DFT results

Q: What does r2SCAN+U+rVV10 give for InNiCsCl6 (P312)?
A: The formation energy is -1.48 eV/atom.

Q: What does r²SCAN give for Pt4La2SbAs3 (P-4m2)?
A: The quadrupole coupling size (Sb) is 164 MHz and the highest NQR line (Sb) is 49.2 MHz.

Q: What does r²SCAN give for YZnIn (P63mc)?
A: The formation energy is -0.59 eV/atom.

Task: estimate the r²SCAN result for AuAg3Pd12 (P4/mmm).
Answer: calculated band gap 0.00 eV

Q: What does r²SCAN give for SiO2 (silica) (I-42d)?
A: The hole mass (in the ab plane) is 4.8 m_e and the hole mass (along c) is 3.7 m_e.

Task: estimate the r²SCAN result for CuPd12Fe3 (P4/mmm).
Answer: magnetisation 0.72 T and spin polarisation at Fermi level -48 %

Q: What does r2SCAN+U shifted to the HSE06 gap give for Li8Fe4O11 (P1)?
A: The calculated onset above band gap is 0.03 eV, the onset of direct absorption at 10 per μm is 3.26 eV, the direct absorption at 589 nm is 0.00 per μm and the efficiency of an ideal solar cell 0.5 μm thick by direct absorption is 17.6 %.

Q: What does r²SCAN give for PdAsO4 (Pnc2)?
A: The volume is 10.1 Å³/atom.

Task: estimate the r²SCAN result for EuC2 (europium dicarbide) (C2/c).
Answer: net magnetic moment 0.00 μB/atom
Experiment gives EuC2 (C2/c) a saturation moment per atom of 2.233 μB (ceramic, 2.5 K, vibrating sample magnetometry up to 14 T).

Q: What does r2SCAN with spin–orbit coupling give for C2H24Co2N22O8 (P-1)?
A: The valence spin splitting is 0.00 meV, the valence spin splitting coefficient α is 0.00 eV Å, the conduction spin splitting is 0.00 meV and the conduction spin splitting coefficient α is 0.00 eV Å.

Task: estimate the r²SCAN result for CuTi5Sb3 (P63/mcm).
Answer: formation energy -0.55 eV/atom

Task: estimate the r²SCAN result for Sc4MgSnC2 (P-6m2).
Answer: width of hyperbolic range 0.00 eV and mean interband ε2 from 800 to 2500 nm 31

Task: estimate the r2SCAN+rVV10 result for Ag2BaSiTe2Se2 (C2).
Answer: gap slope with pressure -96.0 meV/GPa, calculated gap slope with log volume 2.84 eV, calculated least direct gap slope with log volume 2.84 eV and hydrostatic bulk modulus 29.5 GPa

Q: What does r2SCAN+rVV10 give for La6SbSe3S2 (C2/m)?
A: The elastic constant (C11) is 170 GPa, the elastic constant (C12) is 23.4 GPa, the elastic constant (C13) is 29.2 GPa, the elastic constant (C22) is 124 GPa, the elastic constant (C23) is 75.9 GPa and the elastic constant (C33) is 116 GPa.

Q: What does r²SCAN give for MnV2 (Cmcm)?
A: The electrons per atom (filled shells, V 3d) is 4.0, the band centre from the Fermi level (filled shells, V 3d) is -1.79 eV, the electrons per atom (filled shells, Mn 3d) is 5.9 and the band centre from the Fermi level (filled shells, Mn 3d) is -2.23 eV.

Q: What does r²SCAN give for Ag3ScAs2O8 (C2/m)?
A: The energy above hull is 17 meV/atom, the cohesive energy is 4.41 eV/atom and the density is 5.74 g/cm³.

Q: What does r2SCAN+rVV10 give for C18H14N4OS (P21)?
A: The electron density of states mass is 8.7 m_e, the effective density of conduction states at 300 K is 6.4e+20 per cm³, the distance to the next conduction band is 0.00 eV, the hole mass is 28 m_e, the hole density of states mass is 15 m_e and the effective density of valence states at 300 K is 1.4e+21 per cm³.

Q: What does r2SCAN+U+rVV10 give for RhFe2Cl8 (Cm)?
A: The nearest neighbours (Fe–Cl) is 2.15 Å and the nearest neighbours (Rh–Cl) is 2.33 Å.

Task: estimate the r²SCAN result for TlVO(SO4)2 (P212121).
Answer: elastic constant (C11) 118 GPa, elastic constant (C12) 20.6 GPa, elastic constant (C13) 27.2 GPa, elastic constant (C22) 42.3 GPa, elastic constant (C23) 17.8 GPa and elastic constant (C33) 32.8 GPa

Q: What does r²SCAN give for SnAuCa4N2 (Amm2)?
A: The reflectance (450 nm) is 38 %, the reflectance (550 nm) is 30 %, the reflectance (633 nm) is 29 % and the reflectance (650 nm) is 29 %.

Task: estimate the r²SCAN result for MgTaFe4 (F-43m).
Answer: permittivity at 633 nm (ε1) 1.3 and permittivity at 633 nm (ε2) 25

Q: What does r²SCAN give for AlB2-type gadolinium diboride?
A: The resistivity times mean free path along worst axis is 11.6 ×10⁻¹⁶ Ω m² and the spin polarisation of current is 34 %.

Q: What does r²SCAN give for HfTiBiP (P-3m1)?
A: The electrons per atom (filled shells, Hf 5d) is 3.2, the band centre from the Fermi level (filled shells, Hf 5d) is -2.96 eV, the electrons per atom (filled shells, Ti 3d) is 3.0, the band centre from the Fermi level (filled shells, Ti 3d) is -2.05 eV, the electrons per atom (filled shells, Bi 6s) is 1.7 and the band centre from the Fermi level (filled shells, Bi 6s) is -11.26 eV.

Q: What does r²SCAN give for MoFeRhPt (I-4m2)?
A: The resistivity times mean free path along worst axis is 12.0 ×10⁻¹⁶ Ω m² and the spin polarisation of current is -14 %.

Q: What does r2SCAN+rVV10 give for C14H10ClN3S2 (P21)?
A: The bulk over shear modulus is 2.54, the longitudinal sound speed is 3.71 km/s, the transverse sound speed is 1.88 km/s, the mean sound speed is 2.11 km/s, the Debye temperature is 282 K and the minimum lattice thermal conductivity is 0.83 W/(m K).

Q: What does r²SCAN give for Th2NiB10 (Pbam)?
A: The electrons per atom (filled shells, B 2p) is 2.4 and the band centre from the Fermi level (filled shells, B 2p) is -5.36 eV.

Task: estimate the r2SCAN+U result for CrV(PO4)2F2 (P-1).
Answer: bulk over shear modulus 1.47, longitudinal sound speed 6.17 km/s, transverse sound speed 3.68 km/s, mean sound speed 4.07 km/s, Debye temperature 535 K and minimum lattice thermal conductivity 1.5 W/(m K)

Task: estimate the r²SCAN result for MoMn2Co (Fm-3m).
Answer: interband ε2 (0.5 eV) 14, interband ε2 (0.75 eV) 21, interband ε2 (1 eV) 31, interband ε2 (1.25 eV) 26, interband ε2 (1.5 eV) 37 and interband ε2 (2 eV) 32

Task: estimate the r²SCAN result for InPtBiO6 (P42nm).
Answer: interband ε2 (3 eV) 6.0 and interband ε2 (5 eV) 4.9

Q: What does r²SCAN give for Y6SiAs2Se3 (C2/m)?
A: The mean Bader basin volume (Y) is 15.9 Å³, the mean Bader basin volume (Si) is 33.8 Å³, the mean Bader basin volume (As) is 33.2 Å³ and the mean Bader basin volume (Se) is 32.9 Å³.

Task: estimate the r²SCAN result for VCeAsO (P4/nmm).
Answer: quadrupole coupling size (As) 23.2 MHz, highest NQR line (As) 11.8 MHz, field gradient Vzz (O) 1.03 ×10²¹ V/m², field gradient's asymmetry (O) 0.19, quadrupole coupling size (O) 0.637 MHz and highest NQR line (O) 0.190 MHz

Q: What does r2SCAN+rVV10 give for C9H14Br2N4 (P21/m)?
A: The hole mass (along a) is 1.4 m_e.